When Mg4PbSi (P4/mmm) is calculated with hybrid DFT (HSE06), the calculated bandgap is 0.00 eV.
Experiment gives unstrained SrS (NaCl type, Fm-3m) a smallest direct gap of 4.83 eV (single crystal, 2 K, direct gap at X point). When rock-salt SrS (Fm-3m) (+1.2% biaxial strain in the (001) plane) is calculated with DFT (LDA), the calculated smallest direct gap is 2.684 eV.
We ran DFT (r2SCAN) on Ge2SiC (#115) and found that its unit cell dimension a is 3.570 Å, its lattice parameter c is 5.146 Å, its ρ is 4.693 g/cm³, its mean nearest-neighbor separation is 2.149 Å, its minimum distance from Ge to its nearest neighbors is 2.092 Å and its first-shell Ge bond distance (max.) is 2.320 Å.
Measurements on unstrained GaP (cubic, F-43m) find a band gap of 2.26 eV (300 K). When zinc-blende gallium phosphide (#216) (ε_biax = -2.25% in the (001) plane, all other strains zero) is calculated with PBE+D3(BJ), the calculated bandgap is 1.39 eV.
When cristobalite-type boron arsenate (2.5 GPa) is calculated with vdW-DF-cx, the electron band mass is 0.81 m0.
We ran GW (G₀W₀@PBE) on ordered InP0.5As0.5 (#115) and found that its calculated bandgap is 0.59 eV.
When ordered Ta0.5Nb0.5C (#164) is calculated with DFT (LDA), the electronic DOS in a window of about ±0.2 eV centered on the Fermi energy is 0.463 states/eV per atom and the mean Fermi speed is 4.183 10⁵ m/s.
When AuInSn (P4/nmm) is calculated with DFT (LDA) (remark: doubtful: it includes the strain energy of another functional's geometry), the ΔHf is -0.15 eV/atom.
When FeSi (B20, P213) at ambient pressure is measured, the bulk modulus is 172 GPa (powder, X-ray diffraction in multianvil apparatus). When ε-FeSi (P213) (at 8 GPa) is calculated with DFT-PBEsol, the K0 is 277 GPa.
When Ga2AlN3 (gallium aluminum nitride) (#156) ((0001)-plane biaxial strain: +2%) is calculated with PBEsol on HSE06 bands+SOC, the directionally averaged electron mobility at 300 K is 1476 cm² V⁻¹ s⁻¹, the average electron mobility in the strained plane at 300 K is 1565 cm² V⁻¹ s⁻¹, the μn (300 K, normal to strain plane) is 1300 cm² V⁻¹ s⁻¹, the hole mobility μh at 300 K (averaged over directions) is 80.88 cm² V⁻¹ s⁻¹, the μp (∥ strained plane, avg., 300 K) is 36.85 cm² V⁻¹ s⁻¹ and the hole mobility μh normal to the plane of strain at 300 K is 168.9 cm² V⁻¹ s⁻¹.
As measured, unstrained CaS (Fm-3m) has a band gap of 4.4 eV. We ran PBE0 on rock-salt calcium sulfide (#225) ((001)-plane biaxial strain: +0.75%) and found that its calculated bandgap is 4.29 eV.
We ran DFT-PBEsol on ordered In0.25Ga0.5Al0.25P (#121) (remark: without LO-TO splitting) and found that its highest phonon wavenumber at q = 0 (without LO–TO splitting) is 445 cm^-1.